First-principles data

Q: What does BLYP+D3(BJ) give for GaSF (R3m, #160) (under an applied pressure of 8 GPa)?
A: The volume is 17 Å³/atom.

Task: estimate the DFT-r2SCAN result for Zr4C3O (Cmmm, #65) (at the lattice parameters of Ti4C3O).
Answer: resistivity at 300 K 9 μΩ cm

Task: estimate the DFT-PBEsol result for TiV2CN2 (P3m1, #156).
Answer: elastic constant C13 119.4 GPa, elastic constant C33 823.5 GPa, elastic constant C44 142.7 GPa, largest spin moment on one atom 0.296 μB, Poisson's ratio (Hill average) 0.246 and longitudinal speed of sound in a polycrystal 9.736 km/s

Task: estimate the MACE-MPA-0 (machine-learned potential) result for CeFeCoP2 (I-4m2, #119).
Answer: volume 14 Å³/atom

Q: What does r2SCAN+D3(BJ) give for TaNbS2Se2 (P3m1)?
A: The density is 6.578 g/cm³, the mean distance to the nearest neighbour is 2.509 Å, the lattice constant a is 3.391 Å, the lattice constant c is 12.57 Å and the mean distance from the Nb site to its 6 nearest neighbours is 2.533 Å.

Q: What does DFT-HSE06 give for V4GaSn (P4/mmm, #123)?
A: The lowest optical phonon at the zone centre (negative if imaginary) is 120.1 cm⁻¹.

Q: What does DFT-PBEsol give for Sr2SiGeO6 (P21)?
A: The calculated band gap is 3.9 eV.

Task: estimate the SevenNet-0 (machine-learned potential) result for Nb4ZnSiC2 (P-6m2, #187).
Answer: elastic constant C44 69.29 GPa, Poisson's ratio (Hill average) 0.347, longitudinal speed of sound in a polycrystal 5.815 km/s, transverse speed of sound in a polycrystal 2.816 km/s and elastic Debye temperature 385.9 K

Q: What does GFN1-xTB (tight binding) give for Sn2SiGe5 (Cm, #8) (+3% biaxial strain parallel to (001))?
A: The volume is 26 Å³/atom.

In the lab, unstrained ZnTe (F-43m) shows a band gap of 2.39 eV (2 K).
Task: estimate the DFT-HSE06 result for zinc-blende ZnTe (+2.4% [001] uniaxial strain).
Answer: calculated band gap 2.1 eV

Q: What does DFT-PBEsol give for AlSc4InN6 (P3m1, #156)?
A: The formation energy is -1.5 eV/atom.

Q: What does r2SCAN+rVV10 give for PtNi2Si2 (P4/mbm, #127)?
A: The density of states within about 0.2 eV of the Fermi level is 0.150 states/eV per atom.

Task: estimate the DFT-PBEsol result for ZnSiN2 (P3m1, #156) (under an applied pressure of 6 GPa).
Answer: volume 10 Å³/atom

Task: estimate the DFT-r2SCAN result for MgHg2WN4 (I-42m, #121).
Answer: density 9.209 g/cm³, mean distance to the nearest neighbour 2.015 Å, lattice constant a 4.860 Å, lattice constant c 10.16 Å and mean distance from the Hg site to its 4 nearest neighbours 2.305 Å

Task: estimate the WC result for Li3Ag2AuF6 (C2/m, #12) (remark: doubtful: it includes the strain energy of another functional's geometry).
Answer: formation energy -1.9 eV/atom

Q: What does r2SCAN+rVV10 give for SnGeO3 (R3)?
A: The formation energy is -1.6 eV/atom.

Task: estimate the PET-MAD-S 1.6 (machine-learned potential) result for MgLiCuZn (F-43m, #216).
Answer: volume 15 Å³/atom

Q: What does PET-OMat-S (machine-learned potential) give for Cu2MnGeS4 (I-4)?
A: The formation energy is -0.4 eV/atom.

Q: What does optB86b-vdW give for Sc2TiGa (P4/mmm, #123)?
A: The volume is 19 Å³/atom.

Q: What does DFT-PBEsol give for Ba2Hg3Ga (Pmm2, #25) (at the lattice parameters of Ba2Ag3Ga)?
A: The mean distance to the nearest neighbour is 2.917 Å and the mean distance from the Hg site to its 3 nearest neighbours is 2.757 Å.

Task: estimate the DFT-r2SCAN result for Cd2Mg3S2Te3 (R3m, #160).
Answer: density 4.123 g/cm³, mean distance to the nearest neighbour 2.654 Å, lattice constant a 4.382 Å, lattice constant c 54.11 Å and mean distance from the Mg site to its 4 nearest neighbours 2.719 Å

Task: estimate the MACE-MPA-0 (machine-learned potential) result for In4BAs5 (I-4).
Answer: elastic constant C44 30.65 GPa, Poisson's ratio (Hill average) 0.320, Vickers hardness (empirical estimate) 3.620 GPa, longitudinal speed of sound in a polycrystal 4.106 km/s, transverse speed of sound in a polycrystal 2.111 km/s and elastic Debye temperature 237.3 K

Experimentally, CdTe (F-43m) has a band gap of 1.44 eV (cubic, direct).
Q: What does sX-LDA give for zinc-blende CdTe (F-43m)?
A: The calculated band gap is 1.2 eV.

Task: estimate the DFT-r2SCAN result for Ca3Zn2P4 (C2/m).
Answer: density 3.406 g/cm³, mean distance to the nearest neighbour 2.557 Å, lattice constant a 15.06 Å, lattice constant b 4.048 Å, lattice constant c 6.514 Å and β of the conventional cell 113.0 °